Calculated properties

* CdZnSe2 (R3m, No. 160): r²SCAN computed minimum vertical band gap 1.187 eV; vs experiment: CdZnSe2 (alloy, F-43m): band gap 2.1 eV (experimental value quoted from Adachi's 2009 compilation)
* Cs2Cd2SnTe4 (C2/m, No. 12), -3% uniaxial deformation along [100], cell otherwise fixed: HISS computed minimum vertical band gap 2.258 eV
* Rb2Li2SSe (P4mm, No. 99), at the lattice parameters of K2Li2SSe: GGA-PBEsol computed minimum vertical band gap 3.042 eV
* MgZn3S4 (R3m), on the lattice of MgZn3Se4: B1WC computed minimum vertical band gap 2.611 eV; vs experiment: Zn0.75Mg0.25S (alloy, P63mc): band gap 3.95 eV (film, 300 K, optical transmission)
* beta-LiRhO2: DD-r2SCANH computed minimum vertical band gap 3.323 eV
* BaIn2O4 (Fd-3m, No. 227), pressurized to 3 GPa: HSE computed minimum vertical band gap 3.374 eV; vs experiment: BaIn2O4 (monoclinic, P21/c) at ambient pressure: band gap 2.8 eV (powder, diffuse reflectance)
* Ga5As3Sb2 (Imm2, No. 44): HSE computed minimum vertical band gap 0.705 eV; vs experiment: GaAs0.6Sb0.4 (alloy, F-43m): band gap 0.95 eV (298 K, E0 transition; flash-evaporated films and bulk samples, optical measurement)
* Ba2AlTaO6 (Fm-3m): r²SCAN computed minimum vertical band gap 4.137 eV
* BaCa4Te5 (C2/m), -4.5% biaxial strain in the (001) plane: HSE computed minimum vertical band gap 2.551 eV
* TlAuI2 (C2/m, No. 12): r²SCAN computed minimum vertical band gap 2.473 eV
* Cs4TlI4Cl (I4, No. 79), +1.6% uniaxial deformation along [100], cell otherwise fixed: HSE computed minimum vertical band gap 4.713 eV, strain energy 0.829 meV/atom, applied uniaxial stress (σ > 0 for tension) 0.293 GPa
* Na2PdH6 (Fm-3m, No. 225), uniaxially strained by +1% along [001]: DD-r2SCANH computed minimum vertical band gap 5.961 eV